At the TASK level, MnPd3 [P6_3/mmc, No. 194] shows a net magnetization of 1.27 μB/atom.

According to DFT-HSE06, CsRbCdNiF6 [F-43m, No. 216] (FM spin arrangement) has a calculated Eg of 5.49 eV.

According to DFT-r2SCAN, Ti2VSi2 [P4/mbm, No. 127] (lattice parameters set to Hf2VSi2 values) has a DOS near EF (about ±0.2 eV) of 0.552 states/eV per atom.

At the DFT-PBEsol level, Mo2Co2Al [Immm, No. 71] shows a calculated Eg of 0.00 eV.

According to PBEsol+D3(BJ)-ATM, orthorhombic BaTiO3 ([001], [010] shear strain component = +1.8%) has a total energy per atom referenced to zero strain of 0.440 meV per atom and a shear stress of 0.702 GPa.

According to DFT (LDA), Mg8Pt4Pd2ZnCu [P2/m, No. 10] (remark: doubtful: it includes the strain energy of another functional's geometry) has a heat of formation of -0.66 eV atom⁻¹.

At the AM05 level, CaO2 [Fm-3m, No. 225] (remark: doubtful: it includes the strain energy of another functional's geometry) shows a heat of formation of -1.19 eV atom⁻¹. As measured, CaO2 (I4/mmm) has a formation enthalpy of -157.5 kcal/mol.

According to EAM (force field), Co5Cu2 [Immm, No. 71] has a wavenumber of the lowest-lying optical phonon at the Brillouin zone centre (negative if imaginary) of 70.19 cm^-1.

According to B3LYP, RbMgCrCl6 [P312, No. 149] (opposite spins on successive (10-10) layers) has a maximum spin magnetic moment on a single atom of 2.914 μ_B.

According to DFT-HSE06, Sr2RuFeO6 [C2/m] (+1% uniaxial strain along [100], other dimensions held) (remark: doubtful: two programs disagree under PBEsol) has a maximum spin magnetic moment on a single atom of 4.149 μ_B and a total energy per atom referenced to zero strain of 1.138 meV per atom.

At the DFT-r2SCAN level, TlNiInF6 [P312, No. 149] (lattice parameters set to TlNiGaF6 values) shows a C44 of 18.21 GPa, a maximum spin magnetic moment on a single atom of 1.738 μ_B, a Voigt-Reuss-Hill Poisson ratio ν_VRH of 0.412, a polycrystalline P-wave velocity of 3.688 km/s, an isotropic aggregate VS of 1.429 km/s and an elastic Debye temperature θD of 191.9 K.

At the DFT-r2SCAN level, NaLaTi2O6 [P4/mmm, No. 123] shows a cell volume per atom of 11.7 Å³/atom.

According to MACE-MPA-0 (machine-learned potential), cubic antiperovskite Ca3SnO (under 0.5 GPa) has a cell volume per atom of 22.9 Å³/atom. When Ca3SnO (Pm-3m) at ambient pressure is measured, the volume is 22.59 Å³/atom (diffraction).

At the DFT-r2SCAN level, Ba2UCrO6 [Fm-3m, No. 225] shows a K0 of 152 GPa.

According to DFT-HSE06, B2 CoFe (-0.8% strain applied along the [001] axis) has a DOS near EF (about ±0.2 eV) of 0.160 states/eV per atom, a spin polarization near the Fermi level of 45.68 % and a maximum spin magnetic moment on a single atom of 3.285 μ_B. As measured, unstrained CoFe (Pm-3m) has an ordered moment of 2.8 μB (for Fe, ordered alloy, approximate, neutron diffraction and magnetization).

According to MACE-MPA-0 (machine-learned potential), L21 Co2MnGa (-2.4% strain applied along the [110] axis) has a cell volume per atom of 11.7 Å³/atom.

According to r²SCAN+rVV10, BaCr2O5 [Pmmn, No. 59] (+4.5% strain applied along the [001] axis) has a calculated smallest valence-to-conduction band gap at the same k-point of 0.992 eV.

At the PBEsol+DMFT level, CoPt2Cu3 [Pmmm, No. 47] (under biaxial strain of +1.5% in the (001) plane, other dimensions fixed) shows a largest long-lived d-shell local moment in the paramagnetic state of 1.491 μ_B, a maximum equal-time d-shell moment of 1.855 μ_B and a quasiparticle mass enhancement factor m*/mb of 2.669.

At the HSE06+D3 level, C16H4F6P2Se2 [P-1, No. 2] (under 3 GPa) shows a calculated Eg of 1.68 eV.

According to HSEsol, AlGaNAs [Pmm2, No. 25] (ordered, space group Pmm2, 44% unlike pairs) has a DOS near EF (about ±0.4 eV) of 0.065 states/eV per atom.

At the DFT-r2SCAN level, Nb2Sn [I4/mmm, No. 139] shows an a-axis lattice constant of 3.550 Å, a cell length c of 9.109 Å, a density of 8.812 g/cc and a mean nearest-neighbor separation of 2.902 Å.

According to DFT (LDA), CdScBi [P4/nmm, No. 129] has a cell volume per atom of 24.4 Å³/atom.

According to r²SCAN+D3(BJ), C7H8N4Te [P2_1, No. 4] has a heat of formation of 0.00 eV atom⁻¹.

At the DFT-r2SCAN level, Sr4Hf3O10 [I4/mmm, No. 139] shows a hole effective mass (harmonic mean over directions) of 1.366 m0.